* In4PN2Sb in P-4m2: r2SCAN (remark: without LO-TO splitting) top optical phonon 452 cm-1
* CoIrGe₂ in Pmn2₁: PBEsol lowest optical phonon at the zone centre (negative if imaginary) 78.19 cm⁻¹
* VTa₃CN₃ in P3m1, in the VW₃CN₃ lattice: BLYP density of states within about 0.2 eV of the Fermi level 0.384 states/eV per atom
* baddeleyite-type TiO2 in P21/c: mBEEF calculated band gap 2.8 eV; vs experiment: TiO2 (TiO2(B)): band gap 3.0 eV (n-type)
* Pt₃Pd₃Ge₂Si in P6̄: MS-PBEl density of states within about 0.2 eV of the Fermi level 0.191 states/eV per atom
* Pt2Pd2Te6SeS in Cm: SCAN+rVV10 energy of formation -0.4 eV/atom
* Nb₅VMo₂ in C2: PET-OMAD-S (machine-learned potential) bulk modulus 174 GPa
* Al₃Ge in Pm3̄m: LDA energy of formation 0.1 eV/atom
* Ir in R3̄m: r2SCAN bulk modulus 376 GPa; vs experiment: Ir (Fm-3m): bulk modulus 370 GPa (polycrystal, 298 K)
* CdZn3SSe3 in P3m1, on the lattice of MgZn3SSe3: PBEsol (remark: without LO-TO splitting) top optical phonon 320 cm-1
* γ-N: HSE06+D3 (remark: doubtful: two programs disagree under rev-vdW-DF2) volume 21 Å³/atom
* BaAg5 in P6/mmm: PBEsol volume 22 Å³/atom; vs experiment: volume 21.94 Å³/atom (diffraction)
* MgCdZnSe₃ in P6₃mc: HSE06 calculated smallest direct gap 2.110 eV
* BaAuIn₃ in I4mm, -2% (110) biaxial strain: HSE06 lowest optical phonon at the zone centre (negative if imaginary) 47.11 cm⁻¹
* BaPdZn₂Ga in Imm2, under an applied pressure of 2 GPa: HSE12s volume 22 Å³/atom
* orthorhombic PtSi in Pnma, +3% biaxial strain in the (100) plane, other dimensions held: LDA density of states within about 0.2 eV of the Fermi level 0.254 states/eV per atom, energy relative to the unstrained cell 34.73 meV/atom, mean in-plane stress, positive in tension 11.38 GPa
* TiHf₂NbC₄ in Pmm2: MACE-MPA-0 (machine-learned potential) (remark: without LO-TO splitting) top optical phonon 667 cm-1
* BaZrAs2O8 in C2/m: r2SCAN calculated band gap 4.5 eV
* ZnSe, +1.5% strain applied along the [001] axis: PBEsol (remark: without LO-TO splitting) top optical phonon 208 cm-1; vs experiment: unstrained ZnSe (zinc blende, F-43m): highest zone-centre phonon 205 cm⁻¹ (powder, 300 K, Raman scattering)
* Ga₆As₅Sb in P4̄m2: PBEsol (remark: without LO-TO splitting) top optical phonon 270 cm-1
* InAl₇N₅AsP₂ in Pm, +1% strain applied along the [010] axis: r²SCAN+D3(BJ)+SOC energy relative to the unstrained cell 0.656 meV/atom, uniaxial stress, positive in tension 1.669 GPa
* Hf₄AgGa in I422: AM05 density of states within about 0.2 eV of the Fermi level 1.047 states/eV per atom
* Zr₃FeO in Pm3̄m: SCAN+rVV10 (remark: not the ground state) energy of formation -1.1 eV/atom
* hexagonal Sb2Te in P-3m1, +2% biaxial strain in the (0001) plane: BEEF-vdW lowest optical phonon at the zone centre (negative if imaginary) 20.85 cm⁻¹